When NH4NaPO3F·H2O [Pc] is calculated with r2SCAN+rVV10, the calculated smallest direct gap is 5.62 eV.
We ran r2SCAN+rVV10 on RbSmSe2 [R-3m] (remark: 4f levels left out) and found that its calculated smallest direct gap is 2.80 eV.
When Cu3TaTe2Se2 [Cmm2] is calculated with r2SCAN+rVV10, the calculated smallest direct gap is 1.76 eV and the calculated electronic band gap E_g with SOC included is 1.25 eV.
We ran r²SCAN on GaAl4P5 [Imm2] and found that its calculated smallest direct gap is 1.95 eV.
We ran r²SCAN on MgS [R3m] and found that its calculated smallest direct gap is 4.14 eV.
We ran r²SCAN on Cu3NbSeS3 [R3m] and found that its calculated smallest direct gap is 2.18 eV.
When InSb3S6 [P21/m] is calculated with r2SCAN+rVV10, the calculated smallest direct gap is 1.47 eV and the calculated electronic band gap E_g with SOC included is 1.27 eV.
When CuRhF6 [R-3] is calculated with r²SCAN, the calculated smallest direct gap is 0.29 eV.
When Cd2P3I [C2/c] is calculated with r²SCAN, the calculated smallest direct gap is 1.89 eV and the calculated electronic band gap E_g with SOC included is 1.41 eV. Experiment gives Cd2P3I (C2/c) a band gap of 1.74 eV (powder). Experiment gives Cd2P3I (Cc) a band gap of 1.83 eV.